RbMnP (P4/nmm): theory against experiment

Lattice constant a: calculated: r2SCAN meta-GGA 3.821 Å; DFT (PBEsol) 3.773 Å | lab: 4.266 Å (powder, 12.5 K, neutron diffraction); 4.284 Å (292 K, neutron powder diffraction)
Lattice constant c: calculated: r2SCAN meta-GGA 11.48 Å; DFT (PBEsol) 11.19 Å | lab: 7.989 Å (292 K, neutron powder diffraction); 7.955 Å (powder, 12.5 K, neutron diffraction)